Calculated properties

Compound & Symmetry & System & Functional & Remark & Result & measured \\
\hline
wurtzite LiF & P6$_3$mc, No. 186 & -1% isotropic strain within the (11$\bar{2}$0) plane & DFT (PBEsol) & - & static k value 4.3 & unstrained LiF (Fm-3m): static permittivity 9 (298 K) \\
Pb$_2$ZrNbO$_6$ & P4/mmm, No. 123 & +3% strain applied along the [001] axis & DFT (PBEsol) & - & a 4.058 Å; c-axis length 8.410 Å; D$_{calc}$ 8.328 g/cc; average nearest-neighbor distance 2.199 Å; shortest O–neighbor distance in the first coordination shell 2.029 Å; longest O bond length in the first coordination shell 2.164 Å & - \\
HfGeSi$_2$N$_4$O$_2$ & P1, No. 1 & - & GW (G₀W₀@PBEsol) & - & calculated lowest direct bandgap 5.335 eV & - \\
RuNiGe$_2$ & P4/mmm, No. 123 & -1.5% isotropic strain within the (001) plane & DFT (PBE) & - & strain along the (001) plane normal 1.921 % & - \\
C14 TiZn$_2$ & P6$_3$/mmc, No. 194 & (0001) biaxial strain, ε$_∥$ = +3%, ε$_⊥$ = 0 & optB86b-vdW & doubtful & electronic density of states near the Fermi level (within about 0.4 eV) 1.141 states/eV per atom & - \\
HfGe$_2$TiO$_8$ & C2/m, No. 12 & -2% isotropic strain within the (010) plane & DFT (PBEsol) & - & volume 10.2 Å3/atom & - \\
SnSi$_7$C$_4$Ge$_4$ & P3m1, No. 156 & under 10 GPa pressure & GFN1-xTB (tight binding) & doubtful: the cells may differ in a second way, such as a distortion that only some of them made, so their differences needn't come from the stated change & volume 15.0 Å3/atom & - \\
alpha-LiAlO$_2$ & - & +1.6% strain applied along the [1$\bar{1}$00] axis & rigid-ion Morse (force field) & - & lowest optical-branch frequency at the BZ center (negative for an imaginary mode) 279.7 cm^-1 & - \\
Ag$_5$FCl$_4$ & I4/mmm, No. 139 & same cell size and shape as Ag$_5$FBr$_4$ & GFN1-xTB (tight binding) & - & calculated lowest direct bandgap 2.013 eV & - \\
Sn4GeSi3 & R3m & - & PET-OMat-S (machine-learned potential) & - & volume 28.3 Å3/atom & - \\
ordered Sn$_{0.25}$Si$_{0.75}$ & P3m1, No. 156 & under 3 GPa pressure & GFN1-xTB (tight binding) & - & lowest optical-branch frequency at the BZ center (negative for an imaginary mode) 42.54 cm^-1 & - \\
MgSiAs$_2$ & R$\bar{3}$m, No. 166 & +2% isotropic strain within the (0001) plane & DFT (PBEsol) & without LO-TO splitting & top zone-centre optical mode 272 cm^-1 & - \\
MoP & P-6m2 & -2.4% biaxial strain in the (0001) plane, other dimensions held & DFT-LDA & without LO-TO splitting & top zone-centre optical mode 457 cm^-1 & unstrained MoP (P-6m2): highest zone-centre phonon 409 cm⁻¹ (single crystal, Raman at room temperature) \\
IrPtGeSi & Pm, No. 6 & - & DFT (PBE) & - & shortest Si–neighbor distance in the first coordination shell 2.406 Å; longest Si bond length in the first coordination shell 2.925 Å & - \\
Rb$_2$NaAgTi$_2$O$_6$ & C2, No. 5 & - & HSE03 & - & calculated lowest direct bandgap 3.754 eV & - \\
ThZr2O6 & C2/m & on the lattice of ThTi2O6 & DFT (r2SCAN) & - & calculated lowest direct bandgap 5.207 eV & - \\
Ge2S3Se & - & sheet, on the lattice of Sn2S3Se & DFT (PBE) & doubtful & valence band maximum below the vacuum level 6.45 eV & - \\
zinc-blende ZnO & - & +1% isotropic strain within the (111) plane & Tersoff (force field) & - & volume 11.9 Å3/atom & unstrained ZnO (P63mc): volume 11.90 Å³/atom (293 K, diffraction) \\
Ag$_2$NiSn & Pm, No. 6 & +1.5% isotropic strain within the (001) plane & DFT (PBEsol) & - & electronic density of states near the Fermi level (within about 0.2 eV) 0.424 states/eV per atom; total energy per atom referenced to zero strain 3.025 meV per atom; half-trace of the in-plane stress tensor (compression negative) 1.994 GPa & - \\
ordered PbS$_{0.25}$Se$_{0.75}$ & Pmm2, No. 25 & - & DFT-LDA & doubtful: it includes the strain energy of another functional's geometry & ΔH$_f$ -0.52 eV atom⁻¹ & - \\
CdInAlSe$_4$ & - & 2D sheet, same cell size and shape as CdInAlS$_4$ & DFT (PBE) & doubtful & E$_{vac}$ − E$_{CBM}$ 4.02 eV & - \\
ordered Hg$_{0.375}$Zn$_{0.625}$S & P3m1, No. 156 & - & Stillinger-Weber (force field) & - & volume 21.7 Å3/atom & - \\
CrNiSe$_2$ & P$\bar{3}$m1, No. 164 & under 2.5 GPa pressure & DFT (r2SCAN) & - & volume 16.5 Å3/atom & - \\
alpha-cristobalite SiO2 & P43212 & +1% uniaxial strain along [110] & DFT (PBE) & - & calculated lowest direct bandgap 5.436 eV & unstrained SiO2 (P42/mnm): optical gap 8.75 eV (single crystal, 290 K, optical absorption threshold) \\